- caesium hexachlorogermanate (#225), -1.5% isotropic strain within the (001) plane: PBE0@PBE calculated smallest direct gap 4.182 eV
- Mg2Zn2S3Se (#156): PBE calculated smallest direct gap 1.851 eV
- hafnium(IV) silicate (#26): r2SCAN calculated smallest direct gap 5.310 eV
- indium monoiodide (#63), +0.8% [010] uniaxial strain: HSE06@PBE calculated smallest direct gap 1.787 eV
- cubic double perovskite Ba2BiTaO6, +3% [111] uniaxial strain: r2SCAN calculated smallest direct gap 2.936 eV; vs measured: Ba2BiTaO6 (R-3): band gap = 3.2 eV (film, 40 nm, optical absorption)
- zirconium disulphide (#137): GW (G0W0 from PBEsol) calculated smallest direct gap 1.605 eV
- GaSb3SeTe5, sheet: LDA calculated smallest direct gap 0.548 eV
- gallium aluminum nitride GaAlN2 (#160): HSE06@PBE calculated smallest direct gap 4.021 eV
- CdGeSi2O7 (#5): PBEsol calculated smallest direct gap 3.213 eV
- gallium aluminum nitride GaAl2N3 (#164), +1.2% isotropic strain within the (10-10) plane: PBEsol calculated smallest direct gap 3.733 eV; vs measured: GaAl2N3 (alloy, P63mc): band gap = 4.87 eV (film, optical transmittance and reflectance)
- Sn2WSiO8 (#160): HSE06 calculated smallest direct gap 3.426 eV
- barium gallium tin hydride BaGaSnH (#156): PBE (remark: doubtful: the gap is so narrow that the bands may be crossed or inverted) calculated smallest direct gap 0.095 eV
- alpha-anhydrous magnesium chloride (#166): WC calculated smallest direct gap 5.461 eV; vs measured: band gap = 9.2 eV
- Ba4AlGa3Si4H4 (#156), in the unit cell of Sr4AlGa3Si4H4: HSE06 calculated smallest direct gap 1.461 eV
- cadmium diiodide, free-standing 2D crystal, +2% in-plane biaxial strain: HSEsol calculated smallest direct gap 3.683 eV
- Cs2SiP2 (Ibam), -1.5% uniaxial strain along [010]: HSE06@PBE calculated smallest direct gap 2.325 eV